DFT results

| crystal | symmetry | system | functional | remark | electron affinity [eV] | experiment |
|---|---|---|---|---|---|---|
| (110)-oriented chalcopyrite ZnSnSb₂ surface | - | 4.5 Å film | rev-vdW-DF2 | - | 4.29 | - |
| galena (PbS) | Fm-3m | (001) surface, 5.9 Å film | PBEsol | - | 2.92 | PbS (Fm-3m): electron affinity = 4.6 eV (300 K) |
| (110)-oriented beta-SiC surface | - | 9.2 Å film, hydrogen-capped | SCAN | - | 2.87 | - |
| (11-20)-oriented In₂ScAlAs₄ surface | P3m1, No. 156 | 10.6 Å film | LDA | - | 3.98 | - |
| alpha-SnSe | - | free-standing 2D crystal, 1 layer | LDA | doubtful: the k-points may have missed a band edge, or a crossing of bands | 3.68 | SnSe (orthorhombic (GeS-type, Pnma)): electron affinity = 4.03 eV ((100) face, photoemission plus optical absorption) |
| (101)-oriented TlSe surface | I4/mcm, No. 140 | 10.3 Å film | HSE06 | - | 4.19 | - |
| Zn5Se2Te3 | R3m | (11-20) surface, 6.4 Å film | WC | - | 3.40 | - |
| KCl | - | thin film exposing the (001) face, about 12 Å thick, with Au for the outermost K | HSE06 | - | 5.49 | - |
| (11-20)-oriented ordered PbS₀.₆Se₀.₂Te₀.₂ surface | R3m, No. 160 | 6.4 Å film | LDA | - | 4.24 | - |
| SnGeSSe3 | Cm | sheet, 1 layer | revPBE+D3(BJ) | doubtful | 5.50 | - |
| ilmenite-type NaNbO3 | R-3 | (10-11) surface, 17.9 Å film | r²SCAN | - | 2.57 | - |
| (110)-oriented ordered Sc₀.₆In₀.₂Al₀.₂N surface | I4mm, No. 107 | 4.4 Å film | LDA | - | 3.27 | - |
| AlOCl | Pmmn, No. 59 | free-standing 2D crystal, 3 layers | PBE+D3(BJ) | - | 2.03 | - |
| (11-20)-oriented SbAs surface | R3m, No. 160 | 14.2 Å film | r2SCAN+D4 | - | 4.62 | - |
| (001)-oriented monoclinic ZrO₂ surface | P2₁/c, No. 14 | 10.4 Å film | PBEsol | - | 3.53 | ZrO2 (phase not stated): electron affinity = 2.5 eV |
| W₂MoS₅Se | Cm, No. 8 | free-standing 2D crystal, 1 layer | rev-vdW-DF2 | doubtful | 4.14 | - |